monoclinic Re2OBr4Cl2 [#12] by r2SCAN+rVV10 → ρ 6.02 g/cm^3, crystal binding energy relative to isolated atoms 3.72 eV/atom
MnSeO3 [Pnma] by r2SCAN+U → largest altermagnetic splitting between spin-up and spin-down bands 0.10 eV, average AM spin splitting 0.011 eV, energy by which the lowest altermagnetic ordering is favored over its best non-AM competitor 2.6 meV per magnetic atom
orthorhombic Ag5PS4Cl2 [#38] by HSE06 → calculated direct gap E_g^dir 2.91 eV
orthorhombic K2AuSb [#63] by PBE → net magnetic moment μ 0.00 Bohr magnetons per atom
monoclinic Sc2O3 [#15] by PBE → mean atomic volume 13.1 Å³/atom; vs measured: Sc2O3 (Ia-3): volume 11.89 Å³/atom (296 K, diffraction)
TaMo4Sn4 [I4/m] by r2SCAN → modulus of rigidity (G) 68 GPa, elastic modulus 173 GPa
tetragonal Ac2NiO4 [#139] by r2SCAN+U → ρ 9.38 g/cm^3, energy relative to competing phases -21 meV atom⁻¹
hexagonal BaAuP [#194] by r2SCAN → ρ 7.84 g/cm^3, energy relative to competing phases -128 meV atom⁻¹, crystal binding energy relative to isolated atoms 3.99 eV/atom, total DOS at the Fermi energy 0.07 per eV per atom
monoclinic FePdF5 [#12] by r2SCAN+U → ρ 3.99 g/cm^3, energy relative to competing phases 68 meV atom⁻¹
LiTiF4 [I41md] by a test of r2SCAN+rVV10's magnetic order (no splitting calculated) → mean altermagnetic spin-splitting energy calculated with the HSE06 hybrid functional 0.000 eV
TlInS2-II by r2SCANh → calculated band gap 1.45 eV; vs measured: TlInS2 (layered, C2/c): band gap 2.28 eV (fundamental absorption edge)
hexagonal YPt2Al [#194] by r2SCAN → ρ 11.27 g/cm^3, crystal binding energy relative to isolated atoms 6.03 eV/atom, total DOS at the Fermi energy 0.49 per eV per atom